Simulation summary

At the r²SCAN+D3(BJ) level, MoWS3Se in #156 (uniaxially strained by +3.6% along [0001]) shows a cell volume per atom of 19.1 A^3/atom.
At the hybrid DFT (HSE06) level, GaMg in #221 shows a theoretical energy gap of 0.00 eV.
According to hybrid DFT (HSE06), PbZnF6 in #148 (uniaxially strained by +1% along [1-100]) has a c of 14.14 Å, a theoretical density of 5.260 g/cc, an average nearest-neighbor distance ⟨d_NN⟩ of 2.035 Å, a shortest Pb–X distance (X in the first shell) of 2.064 Å, a distance from Pb to its farthest first-shell neighbor of 2.064 Å and a mean ε_trans of -0.044 %. As measured, unstrained PbZnF6 (LiSbF6 type, R-3) has a = 5.21, c = 14.15 Å (298 K).
At the DFT (r2SCAN) level, LiAgGa2Se4 in I-42m (on the lattice of LiAgGa2S4) shows an average nearest-neighbor distance ⟨d_NN⟩ of 2.358 Å and an average nearest-neighbor distance at the 4-coordinate Se site of 2.384 Å.
According to TASK, orthorhombic SiS2 in #72 has a theoretical energy gap of 4.03 eV.
At the SCAN level, ordered LaSn0.25Ge0.75 in #8 shows an electronic density of states near the Fermi level (within about 0.2 eV) of 0.761 states/eV per atom.
According to rev-vdW-DF2, 2H-WS2 in P63/mmc (at 4 GPa) has a cell volume per atom of 16.9 A^3/atom. As measured, WS2 (P63/mmc) at ambient pressure has a volume of 17.68 Å³/atom (diffraction).
At the r²SCAN-L level, Ga3AuBa in #107 shows a formation energy of -0.55 eV/atom.
According to TM, ZnMg2SSe2 in #156 has a theoretical minimum direct energy gap of 2.184 eV.
According to MACE-MPA-0 (machine-learned potential), KCsS in #166 has a K_0 of 15 GPa.
According to PBEsol on HSE06 bands + SOC, zinc-blende AlAs in F-43m (-1% biaxial strain in the (111) plane) has an electron mobility (directional average, 300 K) of 493.2 cm²/(V s), a μ_n (∥ strain plane, avg., 300 K) of 467.9 cm²/(V s), an out-of-plane electron mobility at 300 K under in-plane strain of 543.7 cm²/(V s), an isotropically averaged hole mobility (T = 300 K) of 282.3 cm²/(V s), a mean in-plane hole mobility at 300 K (plane of strain) of 369.9 cm²/(V s) and a 300 K hole mobility in the direction normal to the strained plane of 107.1 cm²/(V s). Experiment gives unstrained AlAs (cubic, F-43m) an electron mobility of 180 cm²/(V s) (300 K). Experiment gives unstrained AlAs (zincblende, F-43m) a hole mobility of 0.02 m²/(V s), or 200 cm²/(V s) (298 K).
According to DFT (PBEsol), AlCo4Si3 in #229 has a mixing energy relative to CoSi and CoAl in the Pm-3m structure of -40.87 meV atom⁻¹, a ν (Hill average) of 0.321, a polycrystalline longitudinal sound velocity of 7.199 km s⁻¹, a transverse elastic wave velocity in the polycrystal of 3.697 km s⁻¹ and a Debye temperature from elastic constants of 561.8 K.